DFT results

We ran PBE0 on scheelite-type ZrGeO₄ and found that its average volume per atom is 10.4 Å3/atom. In the lab, ZrGeO4 (I41/a) shows a volume of 10.41 Å³/atom (diffraction). When monoclinic Cu₂MgSiSe₂S₂ (space group C2, No. 5) is calculated with r2SCANh, the high-frequency relative permittivity is 6.04, the frequency of the lowest-lying optic mode at the zone centre is 65 cm⁻¹ and the highest phonon frequency at Γ with the non-analytical term correction is 506 cm⁻¹.